First-principles data

## tantalum disulfide, 2D sheet
DFT-r2SCAN results
near-Fermi-level density of states (DOS, window half-width ≈ 0.2 eV): 0.767 states/eV per atom

## Zn5Pd4Rh [P4/mmm, tetragonal]
vdW-DF2 results
near-Fermi-level density of states (DOS, window half-width ≈ 0.2 eV): 0.311 states/eV per atom

## manganese aluminum boride MAB phase
v2-sregTM results
near-Fermi-level density of states (DOS, window half-width ≈ 0.2 eV): 0.444 states/eV per atom
spin polarization near EF: 9.70 %
largest single-site spin moment (m_max): 0.336 Bohr magnetons
lab value: ordered moment 0.71 μB (for Mn, 1.6 K, neutron powder diffraction)

## iron monosilicide [P21/c, monoclinic]
DFT-r2SCAN results
near-Fermi-level density of states (DOS, window half-width ≈ 0.2 eV): 0.493 states/eV per atom
spin polarization near EF: -80.42 %
largest single-site spin moment (m_max): 1.119 Bohr magnetons

## Rh8AgAu [P2/m]
vdW-DF3-opt1 results
near-Fermi-level density of states (DOS, window half-width ≈ 0.2 eV): 1.278 states/eV per atom

## Sn4Au2Pd [R-3m, rhombohedral], on the lattice of PdCu2Sn4
DFT-r2SCAN results
near-Fermi-level density of states (DOS, window half-width ≈ 0.2 eV): 0.358 states/eV per atom

## VRu3 [Pm-3m]
DFT-r2SCAN results
near-Fermi-level density of states (DOS, window half-width ≈ 0.2 eV): 1.111 states/eV per atom
⟨vF⟩: 4.623 10⁵ m/s
GH: 146.0 GPa
E_Hill: 376.7 GPa
elastic stiffness coefficient c11: 427.2 GPa
elastic stiffness coefficient c12: 235.7 GPa

## CoMn4Hf5 [P4/mmm, tetragonal]
BLYP results
near-Fermi-level density of states (DOS, window half-width ≈ 0.2 eV): 1.015 states/eV per atom
spin polarization near EF: -38.82 %
largest single-site spin moment (m_max): 0.727 Bohr magnetons

## ZnPd2Ca2 [Immm, orthorhombic]
DFT-HSE06 results
near-Fermi-level density of states (DOS, window half-width ≈ 0.2 eV): 0.321 states/eV per atom

## AlMo3Nb3V [R3, rhombohedral]
DFT-HSE06 results
near-Fermi-level density of states (DOS, window half-width ≈ 0.2 eV): 0.430 states/eV per atom

## Cu5NiPt4 [P4/mmm, tetragonal], +1% biaxial strain in the (001) plane
TM results
remark: doubtful
near-Fermi-level density of states (DOS, window half-width ≈ 0.2 eV): 1.001 states/eV per atom
spin polarization near EF: -23.89 %
largest single-site spin moment (m_max): 0.332 Bohr magnetons

## Ni4SnS4 [I-42m, tetragonal]
DFT-PBEsol results
near-Fermi-level density of states (DOS, window half-width ≈ 0.2 eV): 0.751 states/eV per atom
elastic stiffness coefficient c11: 141.6 GPa
elastic stiffness coefficient c12: 79.43 GPa
elastic stiffness coefficient c13: 88.49 GPa
elastic stiffness coefficient c33: 186.7 GPa
elastic stiffness coefficient c44: -0.01 GPa

## Cu6PtCo [P-6m2, hexagonal], on the lattice of CoPtNi6
DFT-PBEsol results
near-Fermi-level density of states (DOS, window half-width ≈ 0.2 eV): 0.821 states/eV per atom
spin polarization near EF: -56.57 %
GH: 67.43 GPa
E_Hill: 185.7 GPa
elastic stiffness coefficient c11: 354.6 GPa
elastic stiffness coefficient c12: 242.6 GPa

## Sn2Cd3S2Te3 [R3m, rhombohedral]
DFT-PBEsol results
near-Fermi-level density of states (DOS, window half-width ≈ 0.2 eV): 0.182 states/eV per atom

## MoTaS2Se2, 2D sheet
r2SCAN+rVV10 results
near-Fermi-level density of states (DOS, window half-width ≈ 0.2 eV): 0.450 states/eV per atom

## AlPb4Ca5 [P4/mmm, tetragonal]
rev-vdW-DF2 results
near-Fermi-level density of states (DOS, window half-width ≈ 0.2 eV): 0.411 states/eV per atom